First-principles data

## Hf6CN5 in C2/m
DFT-r2SCAN results
bulk modulus K: 273 GPa

## α-tungsten silicide
DFT-r2SCAN results
bulk modulus K: 235 GPa
expt.: bulk modulus = 222 GPa

## Ga2MgEr2 in No. 127
DFT-r2SCAN results
bulk modulus K: 71 GPa

## Fe2YSi2 in No. 139
DFT-r2SCAN results
bulk modulus K: 129 GPa

## tetradymite-type Sb2Te2Se
r2SCAN+D4 results
bulk modulus K: 28 GPa
expt.: bulk modulus = 44 GPa (powder, high-pressure X-ray diffraction)

## Zn(C3H2O2N3)(HCO2) in No. 29
DFT-r2SCAN results
bulk modulus K: 14 GPa

## D88 pentatitanium trisilicide
DFT-r2SCAN results
bulk modulus K: 148 GPa
expt.: bulk modulus = 140 GPa (single crystal, Hill average of elastic constants measured by resonance)

## Hf3C2Sb in No. 194
DFT-r2SCAN results
bulk modulus K: 175 GPa

## Zr2S in No. 194
DFT-r2SCAN results
bulk modulus K: 125 GPa

## NaPd4Cd8 in I4/mmm
DFT-r2SCAN results
bulk modulus K: 80 GPa

## Sr3(AsO4)2 in R-3m
r2SCAN+rVV10 results
bulk modulus K: 97 GPa

## rhombohedral elemental antimony in No. 166
r2SCAN+rVV10 results
bulk modulus K: 39 GPa
expt.: bulk modulus = 38.2 GPa (rhombohedral)